Compound  Symmetry  System  Functional  Remark  Result  experiment
Ga3Al4P2As5  Cm  -  PBEsol  doubtful  m_e* 0.34 m_0  -
GeHfO4  Cmmm, orthorhombic  -  MACE-MPA-0 (machine-learned potential)  -  polycrystalline shear modulus in the Voigt-Reuss-Hill approximation 104.3 GPa; polycrystalline Young's modulus (Hill) 265.4 GPa; ν_H 0.273; aggregate compressional wave velocity V_P 6.545 km s⁻¹; isotropic aggregate V_S 3.659 km s⁻¹; elastic Debye temperature θ_D 542.0 K  -
ordered Ge0.25Si0.75  P2/m, monoclinic  biaxially strained by -2.4% in the (100) plane  GFN1-xTB (tight binding)  -  elastic strain energy 14.16 meV atom⁻¹; direction-averaged in-plane stress σ_ip (positive for tension) -4.353 GPa  -
L10 CoPt  P4/mmm, tetragonal  AFM stacking of FM (001) layers  PBE  -  electronic DOS in a window of about ±0.4 eV centered on the Fermi energy 1.337 states/eV per atom; largest single-site spin moment (m_max) 1.885 μ_B; energy relative to the ferromagnetically initialized state 34.08 meV per Co atom  CoPt (P4/mmm): ordered moment 1.7 μB (for Co, on a powder)
Nb3VSe8  P3m1, trigonal  +1.12% shear, axes [0001] and [1-100]  PBE+D3(BJ)  -  electronic DOS in a window of about ±0.4 eV centered on the Fermi energy 0.650 states/eV per atom; spin polarization ratio near the Fermi energy -8.52 %; largest single-site spin moment (m_max) 0.832 μ_B; elastic strain energy 0.156 meV atom⁻¹; shear stress τ 0.217 GPa  -
Ba2ZrPbO6  Fm-3m, cubic  biaxially strained by -0.75% in the (111) plane  PBEsol  -  elastic strain energy 1.546 meV atom⁻¹; direction-averaged in-plane stress σ_ip (positive for tension) -1.952 GPa  -
Mg2CdCaS4  Cm, monoclinic  -  PBEsol  -  mean atomic volume 25 Å³ per atom  -
SnGe5N8  R-3m  -  rev-vdW-DF2  -  m_e* 0.13 m_0  -
BaMnSO2  P4/mmm  on the lattice of SrMnSO2  LDA  -  net magnetization 0.0 μB per atom  -
Au3Ge  Fm-3m, cubic  15 GPa  r2SCAN  -  computed band gap E_g 0.0 eV  -
MnFe3Ni3Co  Pmm2, orthorhombic  -  r2SCAN  -  electronic DOS in a window of about ±0.4 eV centered on the Fermi energy 0.788 states/eV per atom; spin polarization ratio near the Fermi energy -63.56 %; largest single-site spin moment (m_max) 3.448 μ_B  -
fluorite-type silicon(IV) oxide  Fm-3m, cubic  -  PBEsol  -  E_form -1.7 eV/atom  SiO2 (α): formation enthalpy -3.146 eV/atom (single crystal, 298.15 K, calorimetry)
ordered Ba0.5Sr0.5TiO3  P4/mmm, tetragonal  -  PBE0  -  computed lowest direct band-gap energy E_dir 4.165 eV  Ba0.5Sr0.5TiO3 (alloy, Pm-3m): smallest direct gap 3.96 eV (film, optical transmittance)
ScIn2YN4  C2/m, monoclinic  -  revTPSS  doubtful  hole conductivity effective mass (directional harmonic mean) 0.412 m_0  -
dicobalt silicate  Fd-3m, cubic  (001) in-plane biaxial strain of +1%, no out-of-plane cell relaxation  PET-OMat-S (machine-learned potential)  -  elastic strain energy 2.525 meV atom⁻¹; direction-averaged in-plane stress σ_ip (positive for tension) 3.963 GPa  -
ordered Ge0.25Si0.75O2  P2/m, monoclinic  -  PBEsol  -  mean atomic volume 8 Å³ per atom  -
Na2Cu2MoO6  C2, monoclinic  -  r2SCAN+rVV10  -  computed band gap E_g 1.4 eV  -
VNbO4  I-4m2, tetragonal  spin-polarized, FM  PBEsol  -  a-axis length 3.857 Å; unit cell dimension c 9.646 Å; crystal density 4.811 g/cm³; avg. NN distance r_NN 1.969 Å  -
ZrTaTi6Si8  Pmm2, orthorhombic  -  PBEsol  -  E_form -0.6 eV/atom  -
Hf2ZrTiN4  Pmm2  -  PBE  -  E_form -1.7 eV/atom  -
AlPTe4  I222  -  rev-vdW-DF2  -  mean atomic volume 32 Å³ per atom  -
MnFeNi2  C2/m, monoclinic  -  rSCAN  not the ground state; doubtful: it includes the strain energy of another functional's geometry  E_form 0.0 eV/atom  -
Mg3Ag13  P4mm, tetragonal  -  PET-OMAD-S (machine-learned potential)  -  polycrystalline shear modulus in the Voigt-Reuss-Hill approximation 38.49 GPa; polycrystalline Young's modulus (Hill) 101.7 GPa; elastic stiffness c11 128.3 GPa; elastic stiffness c12 76.11 GPa; elastic stiffness c13 78.50 GPa; elastic stiffness c33 128.5 GPa  -
Ti3AlSi2  P63/mmc, hexagonal  -  PET-MAD-S 1.6 (machine-learned potential)  -  polycrystalline shear modulus in the Voigt-Reuss-Hill approximation 38.70 GPa; polycrystalline Young's modulus (Hill) 103.9 GPa; elastic stiffness c11 127.2 GPa; elastic stiffness c12 100.7 GPa; elastic stiffness c13 95.07 GPa; elastic stiffness c33 160.0 GPa  -
B1-molybdenum mononitride  -  -  PBE+D2  -  electronic DOS in a window of about ±0.2 eV centered on the Fermi energy 0.840 states/eV per atom; ⟨v_F⟩ 6.040 10⁵ m/s; energy difference ΔE with respect to the P63mc phase 389.7 meV atom⁻¹  -
YSc2AlN4  Cm, monoclinic  -  PBEsol  doubtful: the gap is so narrow that the bands may be inverted  hole conductivity effective mass (directional harmonic mean) 0.419 m_0  -
ordered Li4Sr0.5Ca0.5B2O6  P2/m, monoclinic  +3% shear, axes [001] and [010]  MACE-MPA-0 (machine-learned potential)  -  elastic strain energy 0.909 meV atom⁻¹; shear stress τ 0.907 GPa  -
ordered Sc0.8Al0.1In0.1N  R-3m, rhombohedral  9 GPa  PBE  -  a-axis length 3.148 Å; unit cell dimension c 76.42 Å; crystal density 4.872 g/cm³; avg. NN distance r_NN 2.209 Å; shortest Sc–neighbor distance in the first coordination shell 2.200 Å; maximum first-shell bond length around scandium 2.231 Å  -
CsCl-type ScAl  -  -  PET-OMat-S (machine-learned potential)  -  compression modulus 77 GPa  -
L12 AuCu3  -  biaxially strained by +0.8% in the (001) plane  PBEsol  doubtful  ⟨v_F⟩ 8.226 10⁵ m/s  -
Na2CoNiO4  P-3m1  +0.8% biaxial strain in the (0001) plane  PBEsol  -  (0001) out-of-plane strain -0.518 %  -
In5Ga3Te8  C2  +0.75% shear strain between [100] and [010]  HSE06  -  computed band gap E_g 0.6 eV  -